At the SevenNet-0 (machine-learned potential) level, AlBN2 (Pmmn, no. 59) (remark: doubtful: it includes the strain energy of another functional's geometry) shows a formation energy of -0.91 eV per atom.
According to DFT-PBEsol, a two-dimensional (2D) nanosheet of platinum disulfide (PtS2) has a calculated electronic band gap of 1.78 eV.
According to DFT-PBEsol, wurtzite beryllium telluride (P63mc, no. 186) has a calculated minimum direct band gap of 2.744 eV. Measurements on BeTe (zinc blende, F-43m) find a smallest direct gap of 4.1 eV (300 K, optical reflection).
At the DFT (LDA) level, tetragonal CsO2 (I4/mmm) shows a density of states within about 0.2 eV of the Fermi energy of 2.041 states/eV per atom and an average vF of 1.149 10⁵ m/s.
At the DFT-r2SCAN level, GaAl3O6 (R3, no. 146) (lattice parameters set to ScAl3O6 values) shows a calculated electronic band gap of 5.16 eV. In the lab, GaAl3O6 (alloy, R-3c) shows a band gap of 7.88 eV (film, XPS energy-loss onset).
At the DFT-PBEsol level, Pb3SnNb2O9 (P4/mmm, no. 123) shows a theoretical density of 8.893 g/cc, a nearest-neighbor distance averaged over all atoms of 2.185 Å, an a of 4.048 Å, a cell length c of 12.19 Å and a mean bond length between the Nb site and its 6 nearest neighbours of 2.023 Å.
At the PET-MAD-S 1.6+D3(BJ) (machine-learned potential) level, Ruddlesden-Popper Sr2TiO4 (I4/mmm) (+1.5% biaxial strain in the (100) plane, other dimensions held) shows a lowest zone-centre optic mode frequency (negative when imaginary) of 84.13 1/cm.
At the DFT-PBEsol level, rock-salt indium monotelluride (at a pressure of 4 GPa) (remark: without LO-TO splitting) shows a top zone-centre optical mode of 110 1/cm.
At the r2SCAN+rVV10 level, WReS4 (P21/m, no. 11) (at a pressure of 6 GPa) shows a cell volume per atom of 16.7 Å^3/atom.
At the SevenNet-l3i5 (machine-learned potential) level, Mg2Zr3O8 (P63mc) shows a formation energy of -3.04 eV per atom.
At the DFT-r2SCAN level, magnesium orthostannate (Mg2SnO4) (Pbam, no. 55) shows a Voigt–Reuss–Hill shear modulus of 89.88 GPa, a Young's modulus (Voigt–Reuss–Hill average) of 224.5 GPa, a structural energy difference relative to the Imma form of 33.34 meV per atom, a ν (Hill average) of 0.249 and a longitudinal acoustic velocity (polycrystalline average) of 7.373 km s⁻¹. As measured, Mg2SnO4 (spinel, Fd-3m) has a longitudinal speed of sound of 6.83 km/s (polycrystal).
According to SevenNet-l3i5+D3(BJ) (machine-learned potential), PZT 50/50 (Pb2ZrTiO6) (P4mm, no. 99) has a cell volume per atom of 13.8 Å^3/atom.
At the SevenNet-l3i5+D3(BJ) (machine-learned potential) level, BaAl2TiO6 (R32, no. 155) shows a cell volume per atom of 10.7 Å^3/atom.
According to DFT-r2SCAN, In2AsSb (P-4m2, no. 115) has a theoretical density of 5.569 g/cc, a nearest-neighbor distance averaged over all atoms of 2.714 Å, an a of 4.478 Å, a cell length c of 6.339 Å and a mean bond length between the As site and its 4 nearest neighbours of 2.683 Å.
At the DFT-PBEsol level, L12-ordered CuPt3 (sheared by +2.4% between the [110] and [001] axes) (remark: doubtful) shows an average vF of 4.027 10⁵ m/s.
According to Stillinger-Weber (force field), a two-dimensional (2D) nanosheet of WMoS4 (uniaxial strain εyy = -0.75%, y in-plane and ⊥ shortest lattice vector) has a strain energy Es of 0.542 meV per atom and a 2D uniaxial stress σ (positive in tension) of -0.825 N/m.
At the DFT-PBEsol level, SiC (P3m1) shows a density of states within about 0.2 eV of the Fermi energy of 0.206 states/eV per atom.
At the DFT-PBEsol level, In5ScN6 (R3, no. 146) shows a cell volume per atom of 15.3 Å^3/atom.
At the r2SCAN+D4 level, Li2Br3 (R-3c, no. 167) shows a density of states within about 0.2 eV of the Fermi energy of 1.021 states/eV per atom.
According to DFT-PBEsol, HfZr3C4 (Pm-3m, no. 221) (biaxially strained by -2.4% in the (110) plane) has a cell volume per atom of 12.2 Å^3/atom.
According to LAK, antiperovskite Sc3InB has a cell volume per atom of 21.2 Å^3/atom. In experiments on it, the volume is 18.96 Å³/atom (diffraction).
According to GFN1-xTB (tight binding), Ge3C (P3m1, no. 156) (at a pressure of 4 GPa) has a calculated electronic band gap of 0.00 eV.
At the DFT-PBEsol level, a two-dimensional (2D) nanosheet of hafnium disulfide (HfS2) shows a VBM depth below vacuum of 6.31 eV.
According to DFT-PBE, Mn2PtPd (Pmmm) has a cell volume per atom of 14.7 Å^3/atom.